Mg3YLu3Co2 (space group Pm)
functional: r2SCAN
density: 6.537 g/cm3
avg. NN distance r_NN: 2.708 Å
lattice parameter a: 7.440 Å
b-axis lattice constant: 3.596 Å
cell length c: 8.124 Å
β (conventional cell): 109.9 degrees

Na3Ca2TaO6 (space group Fddd), (001) face, 9.8 Å thick film
functional: r2SCAN
ionisation energy: 3.92 eV

half-Heusler ZrPdGe (space group F-43m)
functional: PBEsol
ΔE_f: -0.83 eV per atom

tungsten oxytetrachloride (space group I4)
functional: r2SCAN+rVV10
lattice parameter a: 8.410 Å
cell length c: 3.889 Å
measured: a = 8.48, c = 3.995 Å (crystal structure determination)

ZnV2O4 (space group I41/amd)
functional: LDA
remark: not the ground state
density of states within about 0.4 eV of the Fermi energy: 0.750 states/eV per atom
near-E_F spin polarization: 49.82 %
maximum atom-resolved spin moment: 1.415 μB
measured: ordered moment = 0.65 μB (for V, 1.8 K, neutron powder diffraction)

Pt3Ni4 (space group R3m)
functional: MEAM (force field)
bulk modulus: 227 GPa

In8GaSn6 (space group R-3), (10-11) face, 13.6 Å thick film
functional: HSE06
remark: doubtful: it includes the strain energy of another functional's geometry
γ_surf: 0.32 J/m²

Na2ScCrSe4 (space group P2/m)
functional: HSE06
calculated largest spacing between adjacent energy levels near the Fermi level: 1.273 eV
calculated HOMO-LUMO energy gap ΔE_HL: 1.273 eV
maximum atom-resolved spin moment: 3.191 μB

γ-molybdenum monocarbide (space group P-6m2), point defect Si(C), sublattice concentration 1/18
functional: LDA
remark: doubtful: it includes the strain energy of another functional's geometry
energy of substitution: 2.59 eV

Ir2PtCo3 (space group P4/mmm)
functional: r2SCAN
remark: doubtful
shear modulus (VRH average): 114.8 GPa
aggregate Young's modulus Y (VRH): 297.1 GPa
single-crystal elastic constant C11: 444.2 GPa
single-crystal elastic constant C12: 87.12 GPa
single-crystal elastic constant C13: 193.3 GPa
single-crystal elastic constant C33: 326.8 GPa

GaSF (space group Pnnm), point defect Sb(S), sublattice concentration 1/8
functional: r2SCAN+D3(BJ)
net spin magnetic moment per cell: 1 μB
maximum atom-resolved spin moment: 0.341 μB

ZnCd3Hg2S4Se2 (space group P1)
functional: PET-OMat-S (machine-learned potential)
V/N: 26.5 Å3/atom

TiRuO3 (space group R-3), neutral Ti vacancy, 40-atom cell
functional: HSE06
calculated largest spacing between adjacent energy levels near the Fermi level: 0.476 eV
calculated HOMO-LUMO energy gap ΔE_HL: 0.476 eV
net spin magnetic moment per cell: 4 μB
maximum atom-resolved spin moment: 0.792 μB

Rh2Pt (space group I4/mmm), (100) face, 9.5 Å thick film
functional: r2SCAN
avg. NN distance r_NN: 2.611 Å
slab thickness d between the centres of the outermost atoms: 7.909 Å
closest atom–atom distance: 2.576 Å

Pd2AuZn, (110) surface slab, roughly 9 Å in thickness, outermost Au sites occupied by Ag
functional: r2SCAN
density of states within about 0.2 eV of the Fermi energy: 0.259 states/eV per atom

IrCo2Pt (space group R-3m), (10-10) face, 7.6 Å thick film
functional: PBEsol
density of states within about 0.2 eV of the Fermi energy: 1.461 states/eV per atom
near-E_F spin polarization: -29.24 %
maximum atom-resolved spin moment: 1.933 μB

FeCo2AlC (space group P2/m), point defect Ni(Fe), sublattice concentration 1/6
functional: r2SCAN
lattice parameter a: 3.727 Å
b-axis lattice constant: 3.755 Å
cell length c: 3.755 Å
mean dopant–neighbour distance over the 2 closest atoms: 1.856 Å
per-atom volume change ΔV/V_0: -0.206 %

Ga6P5Sb (space group Cm), (010) face, 11.7 Å thick film
functional: LDA
calculated E_g (direct): 0.780 eV

Hf2FeIn (space group P4/mmm), (110) face, 10.7 Å thick film
functional: HSE06
calculated VBM–CBM gap: 0.00 eV

Fe3CoSi4 (space group R3), point defect Au(Fe), sublattice concentration 1/12
functional: PBEsol
energy of substitution: 2.17 eV

YRh2B2C (space group I4/mmm), (100) surface, 5.6 Å film
functional: HISS+SOC
vacuum work function: 4.27 eV

Pd3Ag13 (space group Amm2), Li substituting for Pd (next to 11 Ag and 1 Pd), 1 in 6
functional: vdW-DF3-opt1
remark: doubtful: it includes the strain energy of another functional's geometry
energy of substitution: -0.36 eV

4Hb-tantalum diselenide (space group P63/mmc), substitutional vanadium impurity at the Ta site (site 2 of 2), with 25% vanadium
functional: optB86b-vdW
remark: doubtful
near-E_F spin polarization: -9.80 %
net spin magnetic moment per cell: 0.737 μB

Sc3Te4 (space group P-1), point defect Se(Te) (4-fold site), sublattice concentration 1/20
functional: r2SCAN
lattice parameter a: 4.126 Å
b-axis lattice constant: 7.215 Å
cell length c: 7.930 Å
mean dopant–neighbour distance over the 4 closest atoms: 2.725 Å
per-atom volume change ΔV/V_0: -0.834 %